Simulation summary

SnSiO$_3$ in #13 / r2SCAN shifted to the HSE06 gap / refractive index at long wavelengths: 1.91 / electronic permittivity: 3.67 / refractive index at 589 nm: 1.97 / birefringence at long wavelengths: 0.053 / birefringence at 589 nm: 0.071 / Abbe number: 21
orthorhombic thallium bromide / GW (G0W0@r2SCAN) / calculated least direct gap: 3.56 eV / quasiparticle weight at valence top: 0.79 / quasiparticle weight at conduction bottom: 0.82 / calculated band gap with spin-orbit coupling: 3.26 eV / calculated least direct gap with spin-orbit coupling: 3.33 eV; vs measured: TlBr (Pm-3m): smallest direct gap = 3.02 eV, band gap = 2.68 eV